LiCuB2C2 (space group P-3m1)
functional: HSEsol
computed bandgap: 1.45 eV

ordered In0.5Ga0.5AlO3 (space group R3), under biaxial strain of +1% in the (0001) plane
functional: PBE
computed bandgap: 2.78 eV

WMoS2Te2 (space group P3m1), -1.5% biaxial strain in the (0001) plane
functional: PBE0@PBE
computed bandgap: 1.19 eV

α-Ga2O3 (space group R-3c)
functional: r²SCAN+rVV10
computed bandgap: 3.40 eV
lab value: band gap = 5.1 eV (α, corundum)

SiSe2 (space group Ibam)
functional: LDA
remark: doubtful: it relaxed to a cell whose proportions differ from the given one's by over 8%
computed bandgap: 1.36 eV
lab value: SiSe2 (phase not stated): band gap = 2.4 eV

ilmenite AgBiO3, +3.6% uniaxial strain parallel to [0001]
functional: r2SCAN
computed bandgap: 0.00 eV
lab value: unstrained AgBiO3 (R-3): band gap = 0.87 eV (powder, UV-vis spectra)

W2GeSi3 (space group Imma), at 6 GPa
functional: PBEsol
computed bandgap: 0.00 eV

ZrTeO4 (space group Cmmm)
functional: GW (G₀W₀@PBE)
computed bandgap: 1.81 eV

GeSi2O6 (space group C222), pressurized to 6 GPa
functional: r²SCANh
computed bandgap: 6.13 eV

CuTaO3 (space group R-3c)
functional: LDA
computed bandgap: 0.78 eV
lab value: band gap = 2.23 eV (powder, diffuse reflectance)

Ba2SI2 (space group Ibam), +3% uniaxial strain parallel to [010]
functional: PBE
computed bandgap: 2.63 eV

Mg4CGe (space group P4/mmm)
functional: PBE0
computed bandgap: 0.81 eV